crystal, space group, system, functional, result, experiment
BaSeP2O8, C2/m, "-4.5% biaxial strain in the (001) plane, other dimensions held", HSE06, calculated minimum direct band gap 4.334 eV; energy difference ΔE with respect to the unstrained lattice 38.66 meV atom⁻¹; mean biaxial stress (tension positive) -10.13 GPa, -
CS2, P42/mnm, -, HSE06+D3, calculated minimum direct band gap 4.076 eV; elastic constant C11 2.16 GPa; elastic constant C12 2.26 GPa; elastic constant C13 3.41 GPa; elastic constant C33 5.88 GPa; elastic constant C44 1.15 GPa, -
CaInNO, Pca21, on the lattice of CaGaNO, HSE06, calculated minimum direct band gap 2.624 eV, -
Ag2MgGeSe3Te, Cm, -, HSE06, calculated minimum direct band gap 0.947 eV, -
Mg4CdHgSe6, P1, -, HSE06, calculated minimum direct band gap 2.479 eV, -
Cd8SeS3Te4, Pm, at 3 GPa, HSE12s, calculated minimum direct band gap 0.965 eV, -
CH6N3O4Re, P-1, -, HSE06+D3(BJ), calculated minimum direct band gap 4.875 eV; median optical transition energy 9.754 eV, -
CsLiHgTe2, I-4m2, -, LDA, calculated minimum direct band gap 0.710 eV, -
delta-GaSe, -, -1.2% uniaxial strain along [1-100], LDA, calculated minimum direct band gap 0.914 eV, "GaSe (P63mc): band gap = 3.5 eV (film, 1 layer, 77 K, scanning tunnelling spectroscopy)"
BeZnSn2As4, I-42m, -, SCAN, calculated minimum direct band gap 0.412 eV, -
PbSi4C5, Cm, -, WC, calculated minimum direct band gap 1.072 eV, -
M-Nb2O5, -, +1% uniaxial strain along [110], HSE06, calculated minimum direct band gap 3.519 eV; energy difference ΔE with respect to the unstrained lattice 1.166 meV atom⁻¹; uniaxial stress (tension positive) 2.587 GPa, "unstrained Nb2O5 (orthorhombic, Pbam): band gap = 3.5 eV"